Simulation summary

crystal & symmetry & case & functional & remark & top optical phonon [cm⁻¹] & lab value \\
\hline
MoTa$_3$AsP$_3$ & No. 38 & - & GGA-PBEsol & without LO-TO splitting & 410 & - \\
NbAu2 & P6/mmm & at 4 GPa & DFT-LDA & without LO-TO splitting & 198 & - \\
LiScI4 & P2/m & - & optB88-vdW & without LO-TO splitting & 276 & - \\
Hg$_3$S$_2$Se & No. 71 & constrained to the Cd$_3$S$_2$Se lattice & GGA-PBEsol & without LO-TO splitting & 228 & - \\
NbTaCs$_2$O$_6$ & No. 38 & - & GGA-PBEsol & without LO-TO splitting & 781 & - \\
Cd$_2$Ca$_3$P$_4$ & No. 12 & - & GGA-PBEsol & without LO-TO splitting & 394 & - \\
Mg6SeSTe4 & C2/m & - & PET-OMAD-S (machine-learned potential) & without LO-TO splitting & 287 & - \\
Pt$_3$NiTa$_6$ & No. 38 & (100) biaxial strain, ε = -1.5% & EAM (force field) & without LO-TO splitting & 188 & - \\
SnCl$_4$ & No. 15 & under 3 GPa pressure & r²SCAN+D3(BJ) & without LO-TO splitting & 410 & - \\
Bi$_2$BaO$_4$ & No. 12 & (100) biaxial strain, ε = +2.4% & rVV10 & without LO-TO splitting & 620 & - \\
Sn$_2$PtSrSi & No. 107 & constrained to the BaPtSn$_2$Si lattice & r²SCAN & without LO-TO splitting & 334 & - \\
CuPdScGe$_2$ & No. 119 & - & HSE03 & without LO-TO splitting & 303 & - \\
VGeSb & I4mm & - & GGA-PBEsol & without LO-TO splitting & 234 & - \\
TaIrRhZn & I-4m2 & +0.75% uniaxial strain along [001] & HSE & without LO-TO splitting & 209 & - \\
L12 Pd$_3$Cr & - & +4.5% [110]/[001] shear strain & HSE & not the ground state; without LO-TO splitting & 229 & - \\
ordered Al$_{0.5}$In$_{0.5}$Sc & No. 63 & - & HSE & without LO-TO splitting & 280 & - \\
ZrSiC$_2$ & No. 186 & - & PET-OMat-S (machine-learned potential) & without LO-TO splitting & 775 & - \\
zinc-blende SiGe & F-43m & +2.25% uniaxial strain along [110] & GGA-PBEsol & without LO-TO splitting & 406 & Si0.5Ge0.5 (diamond-type random alloy, Fd-3m): highest zone-centre phonon 490 cm⁻¹ (film, 300 K, Raman scattering) \\
Al$_2$FeSi & No. 194 & - & GGA-PBEsol & without LO-TO splitting & 412 & - \\
high-temperature tetragonal NbPO$_5$ & - & (100) biaxial strain, ε = -0.8% & SevenNet-0+D3(BJ) (machine-learned potential) & without LO-TO splitting & 1119 & - \\
CrTiNa$_2$S$_4$ & No. 10 & constrained to the Na$_2$TiCrSe$_4$ lattice & r²SCAN & without LO-TO splitting & 298 & - \\
SnCo3Ge2 & P6/mmm & - & HSE & without LO-TO splitting & 338 & - \\
ZnCuPt & No. 107 & - & PET-OMat-S (machine-learned potential) & without LO-TO splitting & 210 & - \\
In$_2$Tl$_3$Cl$_2$Br$_3$ & No. 8 & (001) biaxial strain, ε = -1.2% & CHGNet 0.3.0 (machine-learned potential) & without LO-TO splitting & 111 & - \\